HSE06 predicts that cementite (Fe3C) (Pnma) has a spin moment of iron of 2.92 μ_B.

RPBE predicts that ferroelectric LiNbO3 (R3c) has a static dielectric constant κ of 33.6. When it is measured, the static permittivity is 28 (single crystal, along polar axis).

GGA-PBE predicts that terbium manganite (TbMnO3) (Pnma, #62) (remark: of the electrons alone, at long wavelengths) has an optical index n of 2.82 and an optical birefringence of 0.291.

GGA-PBE gives diyttrium carbide electride (R-3m, #166) an a of 3.609 Å and a c of 18.385 Å. As measured, it has a = 3.617, c = 17.96 Å (anti-CdCl2 type).

RPBE gives Sb2O3 (Fd-3m) (remark: it relaxed far from the starting structure) a V/N of 28.5 A^3/atom. In the lab, Sb2O3 (Fd-3m) shows a volume of 17.34 Å³/atom (diffraction).

HSEsol gives zirconium dioxide (ZrO2) (P4_2/nmc, #137) a computed lowest direct bandgap of 5.80 eV. As measured, ZrO2 (tetragonal, P42/nmc) has a smallest direct gap of 5.87 eV (film, nanostructure, 5 nm layers in Al2O3 nanolaminate, Al2O3 absorption subtracted, optical transmission and reflection).

r2SCAN with independent particles and HSE06's gap, where absorption reaches 1 per μm predicts that M'-type yttrium tantalate (on the r2SCAN structure) (remark: by direct transitions alone, 0.42 eV above the indirect gap) has a computed optical band gap energy of 6.13 eV. In experiments on it, the optical gap is 5.1 eV (at an unstated temperature, from absorption and luminescence, on a powder).

MACE-MPA-0 (a learned potential that was trained on PBE), at its own relaxed structure and not DFT's gives CaI2 (P-3m1) a formation energy of -1.65 eV/atom. Experiment gives it a formation enthalpy of -535.9 kJ/mol (298 K).

vdW-DF3-opt2 gives Ga4Se7Sn (Pc, #7) a formation energy of -0.54 eV/atom.

DD-RSH-CAM with spin-orbit coupling gives Na2CdGe2Se6 (Cc) (on the r2SCAN+rVV10 structure) a computed lowest direct bandgap of 3.06 eV.

r2SCAN0 predicts that Heusler GaMnRu2 has an a of 5.977 Å. Measurements on it find a = 5.992 Å (L21, 298 K).

HSE06 predicts that B2 cesium chloride (remark: without LO-TO splitting) has a highest optical phonon frequency at Γ of 80 cm-1. When CsCl (Pm-3m) is measured, the highest zone-centre phonon is 101 cm⁻¹ (film, far-infrared transmission).